Simulation summary

[PBEsol on HSE06 bands + spin-orbit coupling] GaS in R3m, rhombohedral, -1.5% equibiaxial strain in (0001): directionally averaged electron mobility at 300 K = 92.56 cm²/(V s), electron mobility at 300 K averaged over directions in the strained plane = 94.77 cm²/(V s), μ_e at 300 K (⊥ strained plane) = 88.14 cm²/(V s), orientation-averaged mobility of holes at 300 K = 55.59 cm²/(V s), mean μ_p within the strained plane at T = 300 K = 14.52 cm²/(V s), hole mobility μ_⊥ at 300 K (perpendicular to the strain plane) = 137.8 cm²/(V s); vs experiment: GaS (P63/mmc): hole mobility = 5 cm²/(V s) (single crystal, 298 K, Hall mobility, p-type, under illumination, photo-Hall effect); unstrained GaS (P63/mmc): electron mobility = 12 cm²/(V s) (Hall mobility)
[PBEsol on HSE06 bands + spin-orbit coupling] tungstenite (S2W) in P63/mmc, hexagonal: directionally averaged electron mobility at 300 K = 215.1 cm²/(V s), mobility of electrons within the basal plane at T = 300 K = 215.8 cm²/(V s), 300 K electron mobility along the crystallographic c-axis = 213.8 cm²/(V s), orientation-averaged mobility of holes at 300 K = 874.2 cm²/(V s), μ_h,ab (300 K) = 1007 cm²/(V s), hole mobility μ_h along [001] at 300 K = 609.3 cm²/(V s)
[PBEsol on HSE06 bands + spin-orbit coupling] CaAl2Si2-type As2BaMg2: directionally averaged electron mobility at 300 K = 77.34 cm²/(V s), mobility of electrons within the basal plane at T = 300 K = 99.66 cm²/(V s), 300 K electron mobility along the crystallographic c-axis = 32.69 cm²/(V s), orientation-averaged mobility of holes at 300 K = 69.52 cm²/(V s), μ_h,ab (300 K) = 78.33 cm²/(V s), hole mobility μ_h along [001] at 300 K = 51.91 cm²/(V s)
[PBEsol on HSE06 bands + spin-orbit coupling] Cd2SeTe in R3m, rhombohedral: directionally averaged electron mobility at 300 K = 911.3 cm²/(V s), mobility of electrons within the basal plane at T = 300 K = 894.4 cm²/(V s), 300 K electron mobility along the crystallographic c-axis = 945.3 cm²/(V s), orientation-averaged mobility of holes at 300 K = 117.0 cm²/(V s), μ_h,ab (300 K) = 161.5 cm²/(V s), hole mobility μ_h along [001] at 300 K = 27.99 cm²/(V s)
[PBEsol on HSE06 bands + spin-orbit coupling] Ge2Si in P-3m1, trigonal, -0.75% equibiaxial strain in (0001) (remark: doubtful): directionally averaged electron mobility at 300 K = 1030 cm²/(V s), electron mobility at 300 K averaged over directions in the strained plane = 1024 cm²/(V s), orientation-averaged mobility of holes at 300 K = 5957 cm²/(V s), mean μ_p within the strained plane at T = 300 K = 8253 cm²/(V s), hole mobility μ_⊥ at 300 K (perpendicular to the strain plane) = 1367 cm²/(V s)
[PBEsol on HSE06 bands + spin-orbit coupling] AlInN4Sc2 in P2/m, monoclinic: directionally averaged electron mobility at 300 K = 166.1 cm²/(V s), orientation-averaged mobility of holes at 300 K = 70.17 cm²/(V s)
[PBEsol on HSE06 bands + spin-orbit coupling] Cd2STe in P-4m2, tetragonal, +2.4% uniaxial deformation along [100]: directionally averaged electron mobility at 300 K = 641.8 cm²/(V s), μ_e along the stress axis at 300 K = 636.3 cm²/(V s), mean transverse electron mobility (⊥ to the loading axis, 300 K) = 644.5 cm²/(V s), orientation-averaged mobility of holes at 300 K = 83.15 cm²/(V s), longitudinal hole mobility μ_h (along the stress, T = 300 K) = 63.31 cm²/(V s), mean hole mobility transverse to the applied stress at 300 K = 93.06 cm²/(V s)
[PBEsol on HSE06 bands + spin-orbit coupling] AlAs2Ga2P in P3m1, trigonal, under an applied pressure of 2 GPa: directionally averaged electron mobility at 300 K = 295.8 cm²/(V s), mobility of electrons within the basal plane at T = 300 K = 306.5 cm²/(V s), 300 K electron mobility along the crystallographic c-axis = 274.3 cm²/(V s), orientation-averaged mobility of holes at 300 K = 548.8 cm²/(V s), μ_h,ab (300 K) = 750.4 cm²/(V s), hole mobility μ_h along [001] at 300 K = 145.8 cm²/(V s)
[PBEsol on HSE06 bands + spin-orbit coupling] Mg2CdZnO4 in P-4m2, +2% biaxial strain in the (001) plane: directionally averaged electron mobility at 300 K = 165.1 cm²/(V s), electron mobility at 300 K averaged over directions in the strained plane = 164.1 cm²/(V s), μ_e at 300 K (⊥ strained plane) = 167.1 cm²/(V s)
[PBEsol on HSE06 bands + spin-orbit coupling] BeSe2Zn in P-4m2, tetragonal, +2% uniaxial deformation along [001] (remark: doubtful): directionally averaged electron mobility at 300 K = 456.0 cm²/(V s), μ_e along the stress axis at 300 K = 415.6 cm²/(V s), mean transverse electron mobility (⊥ to the loading axis, 300 K) = 476.2 cm²/(V s), orientation-averaged mobility of holes at 300 K = 130.3 cm²/(V s), longitudinal hole mobility μ_h (along the stress, T = 300 K) = 105.9 cm²/(V s), mean hole mobility transverse to the applied stress at 300 K = 142.5 cm²/(V s)
[PBEsol on HSE06 bands + spin-orbit coupling] zinc-blende GaAs in F-43m, +1.2% uniaxial strain along [111]: directionally averaged electron mobility at 300 K = 9801 cm²/(V s), μ_e along the stress axis at 300 K = 9881 cm²/(V s), mean transverse electron mobility (⊥ to the loading axis, 300 K) = 9762 cm²/(V s), orientation-averaged mobility of holes at 300 K = 546.5 cm²/(V s), longitudinal hole mobility μ_h (along the stress, T = 300 K) = 233.1 cm²/(V s), mean hole mobility transverse to the applied stress at 300 K = 703.2 cm²/(V s); vs experiment: unstrained GaAs (F-43m): electron mobility = 8000 cm²/(V s) (295 K, Hall mobility); unstrained GaAs (zincblende, F-43m): hole mobility = 400 cm²/(V s) (300 K, pure)
[PBEsol on HSE06 bands + spin-orbit coupling] chalcopyrite MgP2Si: directionally averaged electron mobility at 300 K = 496.9 cm²/(V s), mobility of electrons within the basal plane at T = 300 K = 530.4 cm²/(V s), 300 K electron mobility along the crystallographic c-axis = 429.7 cm²/(V s), μ_e along the stress axis at 300 K = 429.7 cm²/(V s), mean transverse electron mobility (⊥ to the loading axis, 300 K) = 530.4 cm²/(V s), orientation-averaged mobility of holes at 300 K = 261.2 cm²/(V s)
[PBEsol on HSE06 bands + spin-orbit coupling] BN in P-6m2, hexagonal: directionally averaged electron mobility at 300 K = 34.54 cm²/(V s), mobility of electrons within the basal plane at T = 300 K = 49.65 cm²/(V s), 300 K electron mobility along the crystallographic c-axis = 4.337 cm²/(V s), orientation-averaged mobility of holes at 300 K = 95.15 cm²/(V s), μ_h,ab (300 K) = 138.1 cm²/(V s), hole mobility μ_h along [001] at 300 K = 9.318 cm²/(V s); vs experiment: BN (F-43m): electron mobility = 825 cm²/(V s) (295 K, Hall mobility, Hall effect); BN (cubic, F-43m): electron mobility = 200 cm²/(V s) (300 K), hole mobility = 500 cm²/(V s) (5e+18 carriers per cm³, Hall mobility, p-type), hole mobility = 500 cm²/(V s) (300 K, p-type, acceptor concentration 5e18 cm-3), hole mobility = 500 cm²/(V s) (300 K)
[PBEsol on HSE06 bands + spin-orbit coupling] MgNOSc in P4/mmm, tetragonal, under an applied pressure of 3 GPa (remark: doubtful): directionally averaged electron mobility at 300 K = 528.6 cm²/(V s), mobility of electrons within the basal plane at T = 300 K = 767.2 cm²/(V s), 300 K electron mobility along the crystallographic c-axis = 51.42 cm²/(V s), orientation-averaged mobility of holes at 300 K = 340.7 cm²/(V s), μ_h,ab (300 K) = 490.1 cm²/(V s), hole mobility μ_h along [001] at 300 K = 41.88 cm²/(V s)
[PBEsol on HSE06 bands + spin-orbit coupling] Se2Te in C2, monoclinic, -2.25% equibiaxial strain in (010): directionally averaged electron mobility at 300 K = 64.86 cm²/(V s), electron mobility at 300 K averaged over directions in the strained plane = 41.27 cm²/(V s), μ_e at 300 K (⊥ strained plane) = 112.1 cm²/(V s), orientation-averaged mobility of holes at 300 K = 130.4 cm²/(V s), mean μ_p within the strained plane at T = 300 K = 186.3 cm²/(V s), hole mobility μ_⊥ at 300 K (perpendicular to the strain plane) = 18.50 cm²/(V s)
[PBEsol on HSE06 bands + spin-orbit coupling] SSeW in R3m, rhombohedral: directionally averaged electron mobility at 300 K = 629.1 cm²/(V s), mobility of electrons within the basal plane at T = 300 K = 607.6 cm²/(V s), 300 K electron mobility along the crystallographic c-axis = 671.9 cm²/(V s), orientation-averaged mobility of holes at 300 K = 389.5 cm²/(V s), μ_h,ab (300 K) = 469.9 cm²/(V s), hole mobility μ_h along [001] at 300 K = 228.8 cm²/(V s)
[PBEsol on HSE06 bands + spin-orbit coupling] SSeZn2 in P-4m2, tetragonal: directionally averaged electron mobility at 300 K = 517.2 cm²/(V s), mobility of electrons within the basal plane at T = 300 K = 513.4 cm²/(V s), 300 K electron mobility along the crystallographic c-axis = 524.6 cm²/(V s), orientation-averaged mobility of holes at 300 K = 62.46 cm²/(V s), μ_h,ab (300 K) = 68.75 cm²/(V s), hole mobility μ_h along [001] at 300 K = 49.87 cm²/(V s)
[PBEsol on HSE06 bands + spin-orbit coupling] InLiP in P-3m1, trigonal: directionally averaged electron mobility at 300 K = 163.6 cm²/(V s), mobility of electrons within the basal plane at T = 300 K = 142.2 cm²/(V s), 300 K electron mobility along the crystallographic c-axis = 206.2 cm²/(V s), orientation-averaged mobility of holes at 300 K = 236.5 cm²/(V s), μ_h,ab (300 K) = 76.88 cm²/(V s), hole mobility μ_h along [001] at 300 K = 555.6 cm²/(V s)
[PBEsol on HSE06 bands + spin-orbit coupling] Al2RuTi in F-43m, cubic: directionally averaged electron mobility at 300 K = 224.7 cm²/(V s), orientation-averaged mobility of holes at 300 K = 135.7 cm²/(V s)
[PBEsol on HSE06 bands + spin-orbit coupling] rutile GeO2, applied [001]–[100] shear of +4.5%: directionally averaged electron mobility at 300 K = 418.3 cm²/(V s)
[PBEsol on HSE06 bands + spin-orbit coupling] MgHgS2 in P-4m2, -1% uniaxial strain along [100]: directionally averaged electron mobility at 300 K = 205.4 cm²/(V s), μ_e along the stress axis at 300 K = 199.0 cm²/(V s), mean transverse electron mobility (⊥ to the loading axis, 300 K) = 208.6 cm²/(V s)
[PBEsol on HSE06 bands + spin-orbit coupling] AlGaP2 in R3m, rhombohedral: directionally averaged electron mobility at 300 K = 319.1 cm²/(V s), mobility of electrons within the basal plane at T = 300 K = 294.0 cm²/(V s), 300 K electron mobility along the crystallographic c-axis = 369.3 cm²/(V s), orientation-averaged mobility of holes at 300 K = 150.7 cm²/(V s), μ_h,ab (300 K) = 164.7 cm²/(V s), hole mobility μ_h along [001] at 300 K = 122.6 cm²/(V s)
[PBEsol on HSE06 bands + spin-orbit coupling] AlB2N3 in Cm, monoclinic, under an applied pressure of 16 GPa: directionally averaged electron mobility at 300 K = 106.1 cm²/(V s)
[PBEsol on HSE06 bands + spin-orbit coupling] AlIn2N4Sc in R3m, rhombohedral, -1% equibiaxial strain in (0001): directionally averaged electron mobility at 300 K = 302.1 cm²/(V s), electron mobility at 300 K averaged over directions in the strained plane = 301.6 cm²/(V s), μ_e at 300 K (⊥ strained plane) = 303.0 cm²/(V s), orientation-averaged mobility of holes at 300 K = 43.17 cm²/(V s), mean μ_p within the strained plane at T = 300 K = 51.81 cm²/(V s), hole mobility μ_⊥ at 300 K (perpendicular to the strain plane) = 25.89 cm²/(V s)
[PBEsol on HSE06 bands + spin-orbit coupling] HgMg3O4 in C2/m, monoclinic: directionally averaged electron mobility at 300 K = 161.6 cm²/(V s)
[PBEsol on HSE06 bands + spin-orbit coupling] B3N2P in I-4m2, tetragonal: directionally averaged electron mobility at 300 K = 487.6 cm²/(V s), mobility of electrons within the basal plane at T = 300 K = 447.7 cm²/(V s), 300 K electron mobility along the crystallographic c-axis = 567.2 cm²/(V s), orientation-averaged mobility of holes at 300 K = 167.7 cm²/(V s), μ_h,ab (300 K) = 207.9 cm²/(V s), hole mobility μ_h along [001] at 300 K = 87.30 cm²/(V s)
[PBEsol on HSE06 bands + spin-orbit coupling] GeO4Si in Cmmm, orthorhombic, -3% equibiaxial strain in (001): directionally averaged electron mobility at 300 K = 370.3 cm²/(V s), electron mobility at 300 K averaged over directions in the strained plane = 321.9 cm²/(V s), μ_e at 300 K (⊥ strained plane) = 467.1 cm²/(V s)
[PBEsol on HSE06 bands + spin-orbit coupling] MgO2Zn in Pmmn, orthorhombic, -1.5% equibiaxial strain in (100): directionally averaged electron mobility at 300 K = 241.3 cm²/(V s), electron mobility at 300 K averaged over directions in the strained plane = 254.2 cm²/(V s), μ_e at 300 K (⊥ strained plane) = 215.5 cm²/(V s)
[PBEsol on HSE06 bands + spin-orbit coupling] CaN2SrZn in I4mm, tetragonal: directionally averaged electron mobility at 300 K = 89.67 cm²/(V s), mobility of electrons within the basal plane at T = 300 K = 62.84 cm²/(V s), 300 K electron mobility along the crystallographic c-axis = 143.3 cm²/(V s)
[PBEsol on HSE06 bands + spin-orbit coupling] LiS2Sc in P-3m1, trigonal: directionally averaged electron mobility at 300 K = 46.69 cm²/(V s), mobility of electrons within the basal plane at T = 300 K = 55.62 cm²/(V s), 300 K electron mobility along the crystallographic c-axis = 28.81 cm²/(V s), orientation-averaged mobility of holes at 300 K = 41.94 cm²/(V s), μ_h,ab (300 K) = 59.29 cm²/(V s), hole mobility μ_h along [001] at 300 K = 7.241 cm²/(V s)
[PBEsol on HSE06 bands + spin-orbit coupling] half-Heusler NbIrGe in F-43m: directionally averaged electron mobility at 300 K = 696.7 cm²/(V s), orientation-averaged mobility of holes at 300 K = 120.0 cm²/(V s)
[PBEsol on HSE06 bands + spin-orbit coupling] Ge3Si5 in P-4m2, tetragonal, +3.6% equibiaxial strain in (110): directionally averaged electron mobility at 300 K = 1433 cm²/(V s), electron mobility at 300 K averaged over directions in the strained plane = 1993 cm²/(V s), μ_e at 300 K (⊥ strained plane) = 313.3 cm²/(V s), orientation-averaged mobility of holes at 300 K = 14440 cm²/(V s), mean μ_p within the strained plane at T = 300 K = 12410 cm²/(V s), hole mobility μ_⊥ at 300 K (perpendicular to the strain plane) = 18490 cm²/(V s)